Simulation summary

DFT (PBEsol) run on Ta3TiW4 (space group Cmmm) finished: intrinsic resistivity at 300 K = 10.2 μΩ-cm
r2SCAN meta-GGA run on Au1 Cu1 Mg1 Y1 (space group F-43m) (remark: doubtful: two programs disagree under PBEsol) finished: intrinsic resistivity at 300 K = 25.2 μΩ-cm
DFT (PBEsol) run on Si1 Ta1 Ti1 (space group I4/mmm) finished: intrinsic resistivity at 300 K = 20.4 μΩ-cm
DFT (PBEsol) run on ZrV2Al2 (space group P4/mbm) finished: intrinsic resistivity at 300 K = 42.8 μΩ-cm
DFT (PBEsol) run on hcp Cd (space group P63/mmc) finished: intrinsic resistivity at 300 K = 9.8 μΩ-cm; vs measured: resistivity = 7.6 μΩ cm (293 K)
DFT (PBEsol) run on Mo3 Nb2 Ta4 (space group P-3m1) finished: intrinsic resistivity at 300 K = 10.8 μΩ-cm
DFT (PBEsol) run on Al1 O4 Pt1 (space group Cmmm) finished: intrinsic resistivity at 300 K = 11.0 μΩ-cm
r2SCAN meta-GGA run on V2CP MAX phase finished: intrinsic resistivity at 300 K = 19.3 μΩ-cm
DFT (PBEsol) run on Ca2 Pd3 Si1 (space group R-3m) finished: intrinsic resistivity at 300 K = 12.2 μΩ-cm
r2SCAN meta-GGA run on N1 W1 (space group P63mc) finished: intrinsic resistivity at 300 K = 59.1 μΩ-cm
DFT (PBEsol) run on Mg1 Ni1 Ru1 Zr1 (space group F-43m) finished: intrinsic resistivity at 300 K = 17.7 μΩ-cm
r2SCAN meta-GGA run on TaNbRu6 (space group P4/mmm) finished: intrinsic resistivity at 300 K = 13.9 μΩ-cm
DFT (PBEsol) run on Ga1 Ni2 Zn1 (space group P63/mmc) finished: intrinsic resistivity at 300 K = 10.1 μΩ-cm
DFT (PBEsol) run on Ag1 Mg1 Pd1 Zn1 (space group F-43m), lattice fixed to that of MgRhPdZn finished: intrinsic resistivity at 300 K = 4.1 μΩ-cm
DFT (PBEsol) run on Ag1 Mg1 Sr4 (space group P4/mmm), lattice fixed to that of Ca4MgAg finished: intrinsic resistivity at 300 K = 28.8 μΩ-cm
DFT (PBEsol) run on Ta2MoAsP2 (space group Amm2) finished: intrinsic resistivity at 300 K = 21.3 μΩ-cm
DFT (PBEsol) run on ordered Mg0.5Zn0.5La (space group P4/mmm) finished: intrinsic resistivity at 300 K = 49.0 μΩ-cm
r2SCAN meta-GGA run on MnP-type WP, under uniaxial strain of +2% in the [100] direction, other dimensions fixed finished: intrinsic resistivity at 300 K = 44.5 μΩ-cm; vs measured: unstrained WP (orthorhombic MnP-type (B31), Pnma): resistivity = 40 μΩ cm (single crystal, 295 K, four-probe resistivity)
DFT (PBEsol) run on Pd1 Rh3 (space group P4/mmm) finished: intrinsic resistivity at 300 K = 7.8 μΩ-cm
DFT (PBEsol) run on VMoSi2 (space group Pmm2) finished: intrinsic resistivity at 300 K = 20.4 μΩ-cm
r2SCAN meta-GGA run on PtZn2In (space group I-4m2) finished: intrinsic resistivity at 300 K = 9.4 μΩ-cm
r2SCAN meta-GGA run on C1 N1 Ta1 W1 (space group Pmn21) finished: intrinsic resistivity at 300 K = 33.1 μΩ-cm
r2SCAN meta-GGA run on Al1 Mg6 Sn1 (space group P4/mmm), lattice fixed to that of Mg6GaAl finished: intrinsic resistivity at 300 K = 6.7 μΩ-cm
DFT (PBEsol) run on Pd1 V2 (space group Fmmm) finished: intrinsic resistivity at 300 K = 31.8 μΩ-cm
r2SCAN meta-GGA run on W3MoC4 (space group Pmm2) finished: intrinsic resistivity at 300 K = 11.6 μΩ-cm
r2SCAN meta-GGA run on P1 Sc1 Y2 (space group R-3m) finished: intrinsic resistivity at 300 K = 80.8 μΩ-cm
r2SCAN meta-GGA run on Ga1 Hf1 Rh6 (space group P4/mmm) finished: intrinsic resistivity at 300 K = 25.5 μΩ-cm
DFT (PBEsol) run on C1 N1 Ta1 Zr1 (space group R3m) finished: intrinsic resistivity at 300 K = 15.9 μΩ-cm
r2SCAN meta-GGA run on Si1 Ti1 Zr1 (space group I4/mmm) finished: intrinsic resistivity at 300 K = 38.8 μΩ-cm
r2SCAN meta-GGA run on Ti2TaAl3 (space group P2/m) finished: intrinsic resistivity at 300 K = 19.9 μΩ-cm
DFT (PBEsol) run on Al3 Nb2 Ru1 (space group R-3m) finished: intrinsic resistivity at 300 K = 48.7 μΩ-cm
r2SCAN meta-GGA run on ordered TiNb0.5Ta1.5N3 (space group R3), lattice fixed to that of Ti2NbMo3N6 (remark: doubtful: differences from other cells or methods may come from unequal k-meshes, smearings or other settings) finished: intrinsic resistivity at 300 K = 24.5 μΩ-cm